tetragonal HfSiO4 (I41/amd, tetragonal), +1.5% shear, axes [110] and [001]
functional: RS-DDH
calculated direct band gap: 8.412 eV

monoclinic C2Br4S2 (P21/c, monoclinic)
functional: HSE06+D3(BJ)
calculated direct band gap: 3.705 eV

half-Heusler ZrPtSn, uniaxial strain ε = +3% along [001]
functional: WC
calculated direct band gap: 1.468 eV

wurtzite GaP, under 1 GPa
functional: PBEsol+D4
calculated direct band gap: 1.377 eV
expt.: GaP (P63mc): band gap = 2.19 eV (nanostructure, film, 10 K, photoluminescence excitation)

MgZnO2 (P-4m2), +2% biaxial strain in the (001) plane, other dimensions held
functional: SCAN
calculated direct band gap: 2.099 eV
expt.: MgZnO2 (alloy, P63mc): band gap = 4.5 eV (film)

triclinic Ge3Se4O2 (P1, triclinic), (010)-plane biaxial strain: -1.2%
functional: DD-r2SCANH
calculated direct band gap: 2.789 eV

tetragonal SnSi5 (I-4m2, tetragonal)
functional: GW (G₀W₀@HSE06)
calculated direct band gap: 1.000 eV

MgAl2O4 spinel, uniaxial strain ε = +0.8% along [110]
functional: hybrid DFT (HSE06)
calculated direct band gap: 7.150 eV

rhombohedral B4PAs2Sb (R3m, rhombohedral)
functional: hybrid DFT (HSE06)
calculated direct band gap: 2.488 eV

tetragonal Rb2CdF4 (I4/mmm, tetragonal)
functional: hybrid DFT (HSE06)
calculated direct band gap: 7.014 eV

cubic Na3Sb, uniaxial strain ε = -0.5% along [001]
functional: hybrid DFT (HSE06)
calculated direct band gap: 1.089 eV
total energy per atom referenced to zero strain: -0.213 meV per atom
stress along the uniaxial loading direction (positive for tension): -0.052 GPa
expt.: Na3Sb (hexagonal, Na3As type, P63/mmc): band gap = 1.1 eV (n-type)

cubic ordered Ga0.25Al0.75N (P-43m, cubic), (001)-plane biaxial strain: -0.75%
functional: RS-DDH
calculated direct band gap: 5.003 eV
expt.: Ga0.25Al0.75N (alloy, wurtzite, P63mc): band gap = 5.25 eV (film, 300 K, deep-UV photoluminescence)